Simulation summary

PET-OMat-S (machine-learned potential) run on BiLa₂Te in Cmme, #67 finished: bulk modulus B = 49 GPa
DFT-HSE06 run on Cd₃Te₅Zn₂ in I4̄m2, #119 finished: calculated bandgap = 1.81 eV; vs lab value: Zn0.40Cd0.60Te (alloy, F-43m): band gap = 1.84 eV (film, 4.5 K, exciton photoluminescence plus binding energy)
DFT-r2SCAN run on RhRu₅ in C2/m, #12, (001) biaxial strain, ε = -1.2% finished: distance from Rh to its farthest first-shell neighbor = 2.733 angstrom, strain along the (001) plane normal = 0.903 %
WC run on TaZnAl2 in P4/mmm finished: longitudinal sound velocity vl (polycrystalline) = 5.470 km s⁻¹, polycrystalline shear wave velocity = 3.150 km s⁻¹, Debye temperature (elastic) = 421.0 K
DFT-r2SCAN run on CuO₆SrTe in P3̄1m, #162 finished: E_f = -1.18 eV/atom
DFT (LDA) run on Au₂InSb in P4/mmm, #123 finished: mean atomic volume = 22.0 A^3/atom
PET-OMat-S+D3(BJ) (machine-learned potential) run on C2H7ClN4O5 in P21/c finished: lowest zone-center optical phonon frequency (negative if imaginary) = 52.77 cm⁻¹
DFT-HSE06 run on Ag₂AsCuO₄ in P1, #1 finished: calculated bandgap = 1.09 eV
DFT-PBEsol run on Al₅Ni₃ in C2/m, #12, (001) biaxial strain, ε = -1.5% finished: near-Fermi-level density of states (DOS, window half-width ≈ 0.2 eV) = 0.345 states/eV per atom, E_strain = 3.237 meV per atom, avg. in-plane stress (+ = tension) = -2.489 GPa
DFT-PBEsol run on AlHfNiPd in P6₃mc, #186 finished: mean atomic volume = 15.3 A^3/atom
DFT-PBEsol run on Al₅Ir₂Nb in I4/mmm, #139 finished: bulk modulus B = 166 GPa
r2SCAN+SOC run on Cu₂Sc₃Zn in P4/mmm, #123 finished: E_f = -0.33 eV/atom
MACE-MPA-0 (machine-learned potential) run on K4CdCl6 in R-3c, +1.5% biaxial strain in the (0001) plane finished: mean atomic volume = 31.1 A^3/atom; vs lab value: unstrained K4CdCl6 (R-3c): volume = 27.64 Å³/atom (diffraction)
rMS-RPBEl run on AlAs₃GaIn₄N₃ in Cm, #8, at p = 10 GPa finished: near-Fermi-level density of states (DOS, window half-width ≈ 0.4 eV) = 0.147 states/eV per atom
SevenNet-l3i5 (machine-learned potential) run on Cl₆Cs₂LiSc in Fm3̄m, #225 finished: E_f = -2.10 eV/atom
EAM (force field) run on Ti5Mg2 in C2/m, +0.75% uniaxial strain along [010] finished: E_strain = 0.132 meV per atom, σ_uniaxial (tensile > 0) = 0.297 GPa
PET-OMAD-S (machine-learned potential) run on Au₄Cd₃Sr in P3m1, #156 finished: lowest zone-center optical phonon frequency (negative if imaginary) = 31.42 cm⁻¹
HSE06+D3 run on C₁₀H₈Br₂F₂Sb₂Pt in P1̄, #2, (100) biaxial strain, ε = -1% finished: distance from C to its farthest first-shell neighbor = 1.398 angstrom, strain along the (100) plane normal = 0.642 %
PET-MAD-S 1.6 (machine-learned potential) run on As₃La₃P₂SbSc₃ in Cm, #8 (remark: without LO-TO splitting) finished: highest phonon wavenumber at q = 0 (without LO–TO splitting) = 302 cm⁻¹
DFT-PBEsol run on Fe₅GeSn₂ in I4/mmm, #139 finished: mean atomic volume = 12.9 A^3/atom
DFT-PBEsol run on Mg₄S₅Zn in R3m, #160, +0.75% [112̄0] uniaxial strain finished: calculated min. direct gap = 2.593 eV
DFT-HSE06 run on N₆TiW₅ in P3m1, #156 finished: E_f = -0.19 eV/atom
DFT-PBEsol run on Ba₂FeO₆Sc in P4/mmm, #123, magnetic ordering: UUD finished: average distance from each atom to its closest neighbor = 2.088 angstrom
PBEsol+SOC run on MnNiTe in R3m, #160 finished: maximum local spin moment = 3.837 Bohr magnetons, magnitude of the largest atomic orbital magnetic moment = 0.024 Bohr magnetons
optB88-vdW run on WMoS4 in Cmm2 finished: E_f = -1.10 eV/atom
DFT-HSE06 run on Pt10PbSi in Pmmm finished: calculated bandgap = 0.00 eV
PBEsol+DMFT run on Fe₃Ge in Pm3̄m, #221 finished: maximum dynamically screened moment of a d shell in the paramagnetic state = 1.518 Bohr magnetons, largest instantaneous d-shell magnetic moment = 2.182 Bohr magnetons, quasiparticle mass enhancement 1/Z = 3.960
DD-RSH-CAM run on C₆H₂B₂Cl₂S₄ in P1̄, #2, at p = 2 GPa finished: calculated bandgap = 5.15 eV
DFT-r2SCAN run on Cr₅Si in P3̄m1, #164, cell parameters taken from Fe₅Si finished: average distance from each atom to its closest neighbor = 2.439 angstrom, mean bond length between the Cr site and its 8 nearest neighbours = 2.458 angstrom
DFT-PBEsol run on In₃La₂Zn₅ in P4̄m2, #115 finished: G_Hill = 28.14 GPa, Hill-averaged Young's modulus = 74.52 GPa, c11 = 119.0 GPa, c12 = 36.63 GPa, c13 = 56.30 GPa, c33 = 98.84 GPa
DFT-r2SCAN run on Al₂Ga₂S₅Se in C2, #5, (001) biaxial strain, ε = -1.5% finished: CBM effective mass = 0.45 mₑ
HSE06+D3 run on PtS₆Se₂Zr₃ in P3m1, #156, (0001) biaxial strain, ε = -3% finished: calculated bandgap = 0.73 eV